Compound; Space group; Case; Method; Result; experimental value
NaBaP; P6_3/mmc, no. 194; -; r2SCAN+rVV10; average volume per atom 28.1 Å^3/atom; NaBaP (P-62m): volume 28.37 Å³/atom (diffraction)
Ba2CoRuO6; C2/m, no. 12; pH: 7; a Pourbaix diagram (r2SCAN, with tabulated energies of ions and oxides); "dissolved plus gaseous atom fraction on an O- and H-free basis (pH = 7, E = 1.23 V) 50 %; PBR based on oxygen-containing solid products (pH 7, 1.23 V) 0.5"; -
M'-LuTaO4; P2/c, no. 13; -; r2SCAN+rVV10; net magnetic moment μ 0.00 μB per atom; -
Cs2CaCl4; I4/mmm, no. 139; -; PBE; formation enthalpy -2.25 eV atom⁻¹; -
Cs3SbBr6; Fm-3m, no. 225; -; r2SCAN+rVV10; "crystal density 3.68 g/cc; energy relative to the most stable decomposition products 103 meV per atom; energy of cohesion 2.86 eV atom⁻¹"; -
EuIrIn4; Cmcm, no. 63; -; r2SCAN; average volume per atom 23.7 Å^3/atom; volume 23.69 Å³/atom (293 K, diffraction)
cotunnite-type PbBr2; Pnma, no. 62; -; r2SCAN; "crystal density 6.44 g/cc; energy of cohesion 2.89 eV atom⁻¹"; density 6.67 g/cm³ (given as specific gravity), cohesive energy 166.3 kcal/mol
CaPd5Ge3; Cmcm, no. 63; -; r2SCAN; formation enthalpy -0.58 eV atom⁻¹; -
KCdAs; P4/nmm; -; r2SCAN+rVV10; average volume per atom 26.9 Å^3/atom; -
MgOsSi; P4/nmm, no. 129; -; PBE; "crystal density 7.88 g/cc; energy relative to the most stable decomposition products -16 meV per atom; energy of cohesion 5.10 eV atom⁻¹; total DOS at the Fermi energy 0.33 per eV per atom"; -
V2O3(OH); Pm, no. 6; -; r2SCAN+U+rVV10; "max. atomic moment 1.42 μ_B; saturation magnetic polarisation J_s 0.56 T; absolute DOS spin polarization at E_F 100 %; energy gain of the FM state over the most stable alternative spin configuration 32.9 meV per magnetic atom"; -
LiAlSeBr2; Cc, no. 9; -; r2SCAN; formation enthalpy -1.36 eV atom⁻¹; -